- monoclinic Ca3LiSi2N5 in C2/c, no. 15: r²SCAN density 3.11 g/cm³, energy above competing phases -10 meV/atom, cohesive energy 5.07 eV/atom
- monoclinic CdCu2SiTe3S in Cm, no. 8: r²SCAN density 5.55 g/cm³, energy above competing phases 49 meV/atom, cohesive energy 3.22 eV/atom
- cubic Mo2MgO4 in Fd-3m, no. 227: r2SCAN+U largest longitudinal piezoelectric stress coefficient 0.00 C/m², largest longitudinal piezoelectric strain coefficient 0.0 pC/N, largest piezoelectric shear coefficient 2.4 pC/N, hydrostatic piezoelectric coefficient 0.0 pC/N, largest transverse coefficient e31,f of a clamped film 0.10 C/m²
- monoclinic As4S5 in P21, no. 4: r2SCAN+rVV10 volume 25.9 Å³/atom; vs experiment: As4S5 (P21/m): volume 25.16 Å³/atom (diffraction)
- monoclinic SnSbTe3 in P21/m, no. 11: r2SCAN+rVV10 shear modulus 11 GPa, Young's modulus 29 GPa
- monoclinic ThNd5Sb6 in C2/m, no. 12: r2SCAN+rVV10 (remark: 4f moments left out) net magnetic moment 0.00 μB/atom
- tetragonal Co2YSi2 in I4/mmm, no. 139: r²SCAN volume 14.4 Å³/atom
- tetragonal Al2Ir2La in P4/nmm, no. 129, (112) surface plane: r²SCAN surface energy 1.52 J/m2
- Zr2Ni12P7 in P-6: anisotropic Eliashberg theory in r2SCAN superconducting temperature by anisotropic Eliashberg theory in r2SCAN 0.0 K
- monoclinic SrP2 in P21/c, no. 14, (11-1) surface plane: r2SCAN+rVV10 surface energy 0.81 J/m2
- orthorhombic Bi4La5Se in Immm, no. 71: r²SCAN bulk modulus 54 GPa
- C49 TiSi2 in Cmcm, no. 63: GGA-PBEsol formation energy -0.67 eV/atom; vs experiment: TiSi2 (orthorhombic, Fddd): formation enthalpy -42.9 kcal/mol
- hexagonal GaHf3C2 in P63/mmc, no. 194: r²SCAN resistivity at 300 K of a square wire 8 nm wide in r2SCAN 29.2 μΩ cm
- Cu2BeGeTe4 in I-4: r2SCAN+rVV10 theoretical least direct gap 0.49 eV
- orthorhombic NbTe5 in Cmcm, no. 63: r²SCAN width of the hyperbolic range of photon energy 0.02 eV, chroma C* 2, lightness L* 74, redness a* -1, yellowness b* 1, least plasma energy over polarisations 0.91 eV
- rhombohedral Al3Sc4Li in R-3m, no. 166: r2SCAN with the coupling to phonons Sommerfeld coefficient γ in r2SCAN, with any correction for spin-orbit coupling 14.50 mJ/(mol K²)
- orthorhombic PbS in Pnma, no. 62: HSE06 with spin-orbit coupling excess of the least direct gap over the band gap by HSE06 with spin-orbit coupling 0.00 eV, narrowing of HSE06's band gap by spin-orbit coupling 0.37 eV
- triclinic Al2MgCa4Si3O14 in P1, no. 1, (100) surface plane: r²SCAN (remark: may be polar) surface energy 2.07 J/m2
- monoclinic Ge3WO6 in C2/c, no. 15: r2SCAN+rVV10 formation energy -1.65 eV/atom
- monoclinic AlGaAsP in Cc, no. 9, temperature: 300: Boltzmann equation in r2SCAN mean lattice thermal conductivity at 300 K by the Boltzmann equation in r2SCAN 33.06 W/(m K), lattice thermal conductivity in its worst direction at 300 K by the Boltzmann equation in r2SCAN 31.40 W/(m K), ratio of the best direction's lattice thermal conductivity to the worst's at 300 K by the Boltzmann equation in r2SCAN 1.10, mean width of the phonons, as a share of their frequency, in r2SCAN at 300 K 0.5 %, share of the lattice thermal conductivity that is tunnelling between modes at 300 K by the Boltzmann equation in r2SCAN 0.22 %
- HfAs2 in Pnma: r2SCAN+rVV10 bulk modulus 125 GPa
- monoclinic Cd2Na2TeO6 in C2/m, no. 12: rev-vdW-DF2 density 5.39 g/cm³, energy above competing phases 22 meV/atom
- orthorhombic Sn2Ni2Mg in Pmmn, no. 59: the bands' velocities (r2SCAN, with PBEsol's spin-orbit correction) plasma energy in r2SCAN, with any correction for spin-orbit coupling 5.12 eV
- rhombohedral ordered Sn0.5Ge0.5Se in R3m, no. 160: vdW-DF-cx volume 24.3 Å³/atom
- cubic LaP in Fm-3m, no. 225, temperature: 300: Boltzmann equation in PET-MAD, on a structure that the potential relaxed and DFT didn't mean lattice thermal conductivity at 300 K by the Boltzmann equation in a learned potential 12.56 W/(m K), lattice thermal conductivity in its best direction at 300 K by the Boltzmann equation in a learned potential 12.56 W/(m K), lattice thermal conductivity in its worst direction at 300 K by the Boltzmann equation in a learned potential 12.56 W/(m K), ratio of the best direction's lattice thermal conductivity to the worst's at 300 K by the Boltzmann equation in a learned potential 1.00, mean lattice thermal conductivity with one isotope of each element at 300 K by the Boltzmann equation in a learned potential 12.56 W/(m K), mean width of the phonons, as a share of their frequency, at 300 K by the Boltzmann equation in a learned potential 0.95 %
- yavapaiite-type BaTiP2O8: r2SCAN+U formation energy -3.04 eV/atom
- monoclinic Ti2Te in C2/m, no. 12, (001) surface plane: r²SCAN surface energy 0.43 J/m2
- monoclinic ZnLi2GeO4 in Pc, no. 7: r2SCAN+rVV10 lowest optical vibration at Γ 115 cm⁻¹, highest vibration at Γ, with the longitudinal shift 818 cm⁻¹
- orthorhombic RaSb2O6 in Cmcm, no. 63: r²SCAN density 7.57 g/cm³, energy above competing phases 51 meV/atom, cohesive energy 4.62 eV/atom
- tetragonal Fe2ZnCu6Si3S12 in I-4, no. 82, (103) surface plane: r²SCAN surface energy 0.58 J/m2
- monticellite (MgCaSiO4), (121) surface plane: r²SCAN surface energy 1.37 J/m2
- Sc3PdAl3Si2 in P-62m: r2SCAN with the coupling to phonons Sommerfeld coefficient γ in r2SCAN, with any correction for spin-orbit coupling 12.16 mJ/(mol K²)